Computed values

HfSn2S2Se4 (P3m1) was studied in B3LYP, where its theoretical band gap equals 1.65 eV.
Within DFT (LDA), Ge2STe3 (P-3m1) is found to have a theoretical band gap of 0.00 eV.
AlInSi2Te6 (P312) was studied in HSE03, where its theoretical band gap equals 1.04 eV.
Ga2Al3NP4 (R3m) was studied in DFT-PBEsol, where its theoretical band gap equals 0.29 eV.
Within DFT (r2SCAN), Cu4ScInAl2S4Se4 (C2) is found to have a theoretical band gap of 1.30 eV.
Within r2SCANh, corundum-type In2S3 (+1.5% uniaxial strain along [0001]) is found to have a theoretical band gap of 1.56 eV. As measured, unstrained In2S3 (beta, tetragonal, I41/amd) has a band gap of 2.0 eV (single crystal, optical absorption).
the Ni-Pt-Ag compound Ni3Pt2Ag (Cm) (on the lattice of Ru3Pt2Ag) was studied in GAM, where its theoretical band gap equals 0.00 eV.
B-Ta2O5 (C2/c) was studied in hybrid DFT (HSE06), where its theoretical band gap equals 4.64 eV. In experiments on Ta2O5 (phase not stated), the band gap is 3.9 eV.
Within DFT (r2SCAN), scheelite-type SrZnF4 (+0.5% biaxial strain in the (100) plane) is found to have a theoretical band gap of 5.88 eV.
Within hybrid DFT (HSE06), zirconium titanium sulfide (ZrTi2S) (Cmcm) is found to have a theoretical band gap of 0.00 eV.
VWZn (P3m1) (+2% biaxial strain in the (11-20) plane) was studied in DFT (r2SCAN), where its theoretical band gap equals 0.00 eV.
NbW3Se5Te3 (P3m1) (-3% uniaxial strain along [0001]) was studied in hybrid DFT (HSE06), where its theoretical band gap equals 0.00 eV.
Within SCAN, the Cu-Ni-Sn compound Cu2Ni3Sn2 (C2/m) (at 6 GPa) is found to have a theoretical band gap of 0.00 eV.
Ga3AlPSb3 (Pmm2) was studied in vdW-DF2 (remark: doubtful: the gap is so narrow that the bands may be crossed or inverted), where its theoretical band gap equals 0.05 eV.
Within r2SCAN+D3(BJ), NOBr (Pnma) is found to have a theoretical band gap of 1.55 eV.
Rb4Te3Se (Pm) (+3% biaxial strain in the (001) plane) was studied in DFT (r2SCAN), where its theoretical band gap equals 1.25 eV.
Within hybrid DFT (HSE06), cubic SrVO3 (Pm-3m) (+2.25% shear strain between [110] and [001]) (remark: doubtful) is found to have a theoretical band gap of 0.25 eV.
Within HSE12s, the Mn-Ga-Al compound MnGaAl2 (I4/mmm) is found to have a theoretical band gap of 0.00 eV.
Within HSE06+D3(BJ), C6H9N3S2 (P21) (-1.5% biaxial strain in the (001) plane) (remark: doubtful: the cell isn't fully relaxed) is found to have a theoretical band gap of 2.71 eV.
Sr2Cu2MgO2Se2 (I4/mmm) was studied in DD-r2SCANH, where its theoretical band gap equals 2.67 eV.
Within TM, LiPO2 (P21/m) is found to have a theoretical band gap of 3.63 eV.
In3AlGa2P3Sb3 (P31m) (P31m order with 67% unlike pairs) was studied in hybrid DFT (HSE06), where its theoretical band gap equals 0.64 eV.
Within BEEF-vdW, indium antimonide (InSb) (R-3m) is found to have a theoretical band gap of 0.00 eV. Experimentally, InSb (sphalerite, F-43m) has a band gap of 0.17 eV (300 K, direct).
Within GW (G0W0 from r2SCAN), Mg2Cd4Se2S3Te (Cm) (+1.8% shear strain between [100] and [010]) is found to have a theoretical band gap of 2.21 eV.